Computed values

compound & symmetry & functional & result & measured \\
\hline
Sn3TaSe2 & P63/mmc & DFT-r2SCAN & width of the hyperbolic range of photon energy 0.19 eV; chroma C* 10; lightness L* 88; redness a* -1; yellowness b* 10; least plasma energy over polarisations 3.07 eV & - \\
zinc-blende BeSe & #216 & r²SCAN+rVV10 & bulk modulus 81 GPa & bulk modulus 92.2 GPa (zinc blende (B3), powder, 300 K) \\
AgSbO$_3$ & #201 & DFT-r2SCAN & magnetic moment 0.0 μB/atom & - \\
Ba$_2$HfZrO$_6$ & #225 & DFT-PBEsol & shear modulus 102 GPa; Young's modulus 254 GPa & - \\